crystal; space group; system; method; remark; highest optical phonon frequency at Γ [cm^-1]; experiment
Pt10AuAlP2; Pmmm, #47; -; MACE-MPA-0 (machine-learned potential); without LO-TO splitting; 341; -
PbSrSn2O6; Pmm2; -; MACE-MPA-0+D3(BJ) (machine-learned potential); without LO-TO splitting; 725; -
Ag2CoSn; F-43m, #216; -; MACE-MPA-0 (machine-learned potential); without LO-TO splitting; 160; -
In2Ag3Ge2; C2/m, #12; -; DFT (LDA); "doubtful: it relaxed to a cell whose proportions differ from the given one's by over 8%; without LO-TO splitting"; 176; -
NaScMn4As4; C2/m, #12; -; MACE-MPA-0 (machine-learned potential); without LO-TO splitting; 273; -
BaSrZn2Ge2; P-6m2; -; DFT-PBE; without LO-TO splitting; 190; -
In2AlP3; P3m1, #156; -; PET-MAD-S 1.6+D3(BJ) (machine-learned potential); without LO-TO splitting; 436; -
InAlAsSb; P3m1, #156; under biaxial strain of +0.75% in the (10-10) plane; DFT-PBEsol; without LO-TO splitting; 335; -
In3P2Sb; P3m1, #156; -; PET-OMat-S (machine-learned potential); without LO-TO splitting; 295; In3P2Sb (alloy, F-43m): highest zone-centre phonon 295 cm⁻¹ (film, room-temperature Raman scattering)
CuPO2H2; C2/m; -; MACE-MPA-0+D3(BJ) (machine-learned potential); without LO-TO splitting; 2301; -
Ge-IV; -; -; DFT-r2SCAN; without LO-TO splitting; 250; Ge (diamond, Fd-3m): highest zone-centre phonon 300.7 cm⁻¹ (single crystal, 298 K, Raman scattering)
MgAl2O4 spinel; Fd-3m, #227; -; DFT-PBEsol; without LO-TO splitting; 746; highest zone-centre phonon 782 cm⁻¹ (cubic spinel, single crystal, Raman spectroscopy)